Calculated properties

Formula; Space group; System; Method; Remark; Result; lab value
Pd₂NiPtSi₂; P2₁/m, monoclinic; superlattice, 4/4 stacking; MACE-MPA-0 (machine-learned potential); -; formation energy from the elements -0.64 eV/atom; -
3R-CuCNS; -; -; PET-OMAD-S (machine-learned potential); -; average volume per atom 16.6 A^3/atom; CuCNS (Pbca): volume = 16.53 Å³/atom (diffraction)
Mg2Pd3Au3; Pmm2; 1 + 1 superlattice; r2SCAN; -; "density ρ 12.23 g/cm^3; mean nearest-neighbour distance 2.817 Å; length of lattice vector a 4.606 Å; length of lattice vector b 5.705 Å; unit-cell edge length c 4.952 Å; Pd–neighbour distance averaged over the 12 closest atoms 2.842 Å"; -
TiNbPd₄Al₂; P3̄m1, trigonal; superlattice, 2/2 stacking; LDA; doubtful: it includes the strain energy of another functional's geometry; formation energy from the elements -0.60 eV/atom; -
HfZr2Rh3; Immm; -; r2SCAN; -; formation energy from the elements -0.94 eV/atom; -
inverse Heusler Fe₂CoSi; F4̄3m, cubic; -; r2SCAN; -; formation energy from the elements -0.33 eV/atom; -
U₂SbAsSe₂; P4̄m2, tetragonal; superlattice, 1/1 stacking; HSE06; -; calculated electronic band gap 0.00 eV; -
CrCoSi; P6₃/mmc, hexagonal; -; PBEsol; -; formation energy from the elements -0.36 eV/atom; -